Computed values

* LaPdSn(001) (Pnma, orthorhombic), 7.9 Å film: r2SCAN meta-GGA E_vac − E_F 2.89 eV
* Au3In2Bi2 (C2/m), (110) surface, 4.1 Å film: mBEEF (remark: doubtful: the cells may differ in a second way, such as a distortion that only some of them made, so their differences needn't come from the stated change) E_vac − E_F 4.49 eV
* ordered PbSe0.5Te0.5(11-20) (R3m, rhombohedral), 8.7 Å film: r2SCAN meta-GGA E_vac − E_VBM 4.93 eV
* BaSrHgBi2 (Cmc2_1, orthorhombic): r2SCAN meta-GGA theoretical E_gap 0.00 eV
* Ba2Ag3GaAl4 (C222, orthorhombic), La atom occupying a Ba lattice site, 1 in 6: DFT (PBEsol) substitution energy E_sub -0.69 eV
* CuAg3Br2Cl6 (Cm, monoclinic): PBEsol+DMFT theoretical E_gap 0.00 eV
* ZnBi2F12, O atom occupying a F lattice site (site 2 of 6) in a sheet, 8.33% O: HSE06 hybrid DFT theoretical maximum gap around the Fermi energy 4.277 eV, theoretical E_LUMO − E_HOMO 3.773 eV, total magnetization of the cell 1 μ_B
* Li2CdGeS4 (Pmn2_1, orthorhombic), neutral missing Cd atom, 32-atom cell: DFT-LDA total magnetization of the cell 2 μ_B, maximum local spin moment 0.419 μ_B
* ordered Rb0.5Li0.5HBrCl (C2, monoclinic): PBEsol+D3 bulk modulus K 15 GPa
* BaSrZnBi2 (Cmc2_1, orthorhombic): r2SCAN meta-GGA formation energy per atom -0.89 eV atom⁻¹
* MgTiZn2 (Fm-3m, cubic): DFT (PBEsol) volume 15.6 A^3/atom
* ordered Hg0.75Zn0.25Se(100) (I-42m, tetragonal), 6.0 Å film: HSE06 hybrid DFT theoretical lowest direct bandgap 2.003 eV
* Pd2In3 (P-3m1), Mn substituting for Pd, 1 in 12: optB88-vdW (remark: doubtful) D(E) averaged from about 0.4 eV below to about 0.4 eV above E_F 0.377 states/eV per atom, DOS spin polarization near E_F -10.54 %
* Sr3Cu2Fe2As4 (P-3m1, trigonal): DFT (PBEsol) D(E) averaged from about 0.4 eV below to about 0.4 eV above E_F 0.533 states/eV per atom, DOS spin polarization near E_F -38.61 %, maximum local spin moment 2.149 μ_B
* MoPd6Al (P4/mmm, tetragonal), Ta atom occupying a Mo lattice site, 1 in 4: r2SCAN meta-GGA D(E) averaged from about 0.4 eV below to about 0.4 eV above E_F 0.457 states/eV per atom, DOS spin polarization near E_F 40.29 %, total magnetization of the cell 4.054 μ_B, maximum local spin moment 1.260 μ_B
* NaVO2F2 (P2_1, monoclinic), Ti atom occupying a vanadium lattice site, 1 in 4: HSE06 hybrid DFT theoretical maximum gap around the Fermi energy 3.176 eV, theoretical E_LUMO − E_HOMO 3.176 eV, total magnetization of the cell 1 μ_B, maximum local spin moment 0.815 μ_B
* h-TiAl2, Ru atom occupying a Ti lattice site, 1 in 12: r2SCAN+D3(BJ) (remark: doubtful: it includes the strain energy of another functional's geometry) substitution energy E_sub 0.42 eV
* Ca2AgGa6Sn (P-4m2, tetragonal), neutral antisite Ag on the Ca sublattice, 30-atom cell, from the pure elements: SevenNet-0 (machine-learned potential) energy of formation 2.36 eV
* Pt3SSe3Te2 (Cm, monoclinic), neutral antisite Se on the Te sublattice (site 1 of 2), 27-atom cell, from the pure elements: rVV10 energy of formation 0.04 eV
* rhombohedral perovskite LaGaO3, Ba atom occupying a La lattice site, 1 in 8: vdW-DF3-opt1 theoretical maximum gap around the Fermi energy 3.424 eV, theoretical E_LUMO − E_HOMO 0.000 eV [lab value: undoped LaGaO3 (Pnma): band gap = 4.4 eV]
* ordered Mg0.5Cd0.5GeP2 (I-4, tetragonal), Zn atom occupying a Cd lattice site, 1 in 5: HISS theoretical maximum gap around the Fermi energy 2.387 eV, theoretical E_LUMO − E_HOMO 2.387 eV
* ordered Sn0.5Ge0.5In2Te4 (C2/m, monoclinic), sheet, 1 layer: r2SCAN meta-GGA D(E) averaged from about 0.2 eV below to about 0.2 eV above E_F 0.254 states/eV per atom
* YNi3AlB (P6/mmm, hexagonal), neutral C interstitial, 36-atom cell: r2SCAN meta-GGA D(E) averaged from about 0.4 eV below to about 0.4 eV above E_F 0.524 states/eV per atom
* HPbOI (Pnma, orthorhombic): r2SCAN+rVV10 theoretical lowest direct bandgap 3.302 eV